First-principles data

formula; space group; system; theory; cell volume per atom [A^3/atom]; expt.
Ir1 Nb6 Pd1; I4/mmm; -; rVV10; 18; -
Ir3 Mg2 Sb1; P-3m1; -; optPBE-vdW; 16; -
As2 Au6 O6 S1 Se1; R3; -; HISS+SOC; 19; -
O1 P1 Sc1 Zn1; R-3m; -; MACE-MPA-0+D3(BJ) (machine-learned potential); 14; -
C3Si5; R3m; -; HSE; 12; -
Kr; P6_3/mmc; pressurized to 3 GPa; HSE06+D3; 35; -
F6 Ga1 K1 Sn1; P312; -; GGA-PBEsol; 16; -
CdCu2Zn2Se5; R3m; -; r²SCAN; 23; -
H4PbNCl3; R3; -; PET-MAD-S 1.6 (machine-learned potential); 20; -
Mo1 Ni1 Ti2; P4/mmm; -; HSE; 15; -
Si1 Ta1 Zr1; P4/nmm; -; PET-OMat-S (machine-learned potential); 18; -
Ga1 In1 O8 Sb2; P-1; -; LDA; 12; -
Cs1 Rb1 S2; Imm2; -; SevenNet-0 (machine-learned potential); 42; -
moissanite-6H (SiC); -; ε_biax = +0.8% in the (0001) plane; MEAM (force field); 10; unstrained SiC (6-layer polytype, P63mc): volume 10.36 Å³/atom (diffraction)
Hg6 Mg1 Se5 Te2; R3m; -; vdW-DF-cx; 31; -
Hf1 Ru3 Ta1 Ti1; P3m1; -; GGA-PBEsol; 15; -